compound, space group, system, functional, remark, atomic volume [Å^3/atom], experiment
Co4CdCaO8, F-43m, at 10 GPa, DFT-PBE, -, 10.3, -
P2TeO8, Pnnm, +1.5% biaxial strain in the (001) plane, DFT-PBE, -, 13.2, -
CrAsO4, Cmcm, -, DFT-PBEsol, not the ground state, 11.1, -
Ge2Bi2Te5, Cm, +0.75% uniaxial strain along [100], PET-MAD-S 1.6 (machine-learned potential), -, 33.5, -
Sr2ZrSnO6, I4/m, -, SevenNet-0 (machine-learned potential), -, 14.1, -
Al3P2As, P3m1, +2.4% biaxial strain in the (0001) plane, SCAN, -, 22.0, -
HfTiO4, R-3m, at 10 GPa, DFT-PBEsol, -, 9.5, -
SnZn2GeO6, R3, +0.75% biaxial strain in the (0001) plane, DFT-r2SCAN, -, 10.8, -
GeSiCSn, P3m1, +3.6% uniaxial strain along [0001], PBE+D3(BJ), -, 19.1, -
HfCo2Si2, I4/mmm, -, DFT-PBEsol, -, 13.0, -
MoW2N3, Amm2, -, BLYP, -, 10.8, -
Ti2CoZnCa6O12, R32, -, SevenNet-l3i5 (machine-learned potential), -, 12.4, -
Na2HfVO4, P4/mmm, -, PET-OMat-S (machine-learned potential), -, 10.9, -
R8 Ge, -, -, PET-OMat-S (machine-learned potential), -, 21.7, Ge (Fd-3m): volume 22.63 Å³/atom (diffraction)
Pb3Ba, R-3m, -, DFT-r2SCAN, -, 34.3, -
RhLaGe3, I4mm, -1.2% biaxial strain in the (110) plane, DFT-r2SCAN, -, 19.6, -
SrCsCl3, Cmcm, -0.75% biaxial strain in the (100) plane, PBEsol+D3(BJ), doubtful: it relaxed to a cell whose proportions differ from the given one's by over 8%, 29.9, -
AlRhCu, P3m1, -, MACE-MPA-0 (machine-learned potential), -, 13.6, -
Ta, Im-3m, +0.8% uniaxial strain along [110], DFT-r2SCAN, -, 18.1, unstrained Ta (Im-3m): volume 18.06 Å³/atom (diffraction)
Ti3C2Si, P6_3/mmc, +1.5% biaxial strain in the (11-20) plane, DFT-PBE, -, 12.4, unstrained Ti3C2Si (P63/mmc): volume 12.06 Å³/atom (diffraction)
TiTa, R-3m, -, EAM (force field), -, 17.7, -
Al2PAs, Cm, -, DFT-r2SCAN, -, 21.7, -
Nb2CaO6, Pbcn, +0.75% biaxial strain in the (001) plane, PET-MAD-S 1.6+D3(BJ) (machine-learned potential), -, 12.5, unstrained Nb2CaO6 (Pbcn): volume 12.41 Å³/atom (diffraction)
Sn4O5, I4/m, -, PET-OMAD-S (machine-learned potential), -, 15.9, -
HgTe, P3_221, -, LDA+SOC, -, 28.4, HgTe (F-43m): volume 33.50 Å³/atom (diffraction)
rock-salt TaC, -, -, optB86b-vdW, -, 11.1, volume 11.04 Å³/atom (diffraction)
cubic perovskite NbLiO3, -, -, MACE-MPA-0 (machine-learned potential), -, 12.7, "NbLiO3 (R3c): volume 10.63 Å³/atom (293 K, diffraction)"
Mn3Fe, Pm-3m, -, AM05, doubtful, 10.2, -
NbVO4, P2_1, -, DFT-PBEsol, -, 10.8, -
beta1-NiZn, P4/mmm, +1.5% uniaxial strain along [100], DFT-PBEsol, -, 11.5, unstrained NiZn (P4/mmm): volume 12.19 Å³/atom (diffraction)
Al4CoIr, Cmmm, -1.5% uniaxial strain along [100], MACE-MPA-0 (machine-learned potential), -, 15.9, -
CuInCl4, C2/m, -, PBE+D3(BJ), -, 23.0, -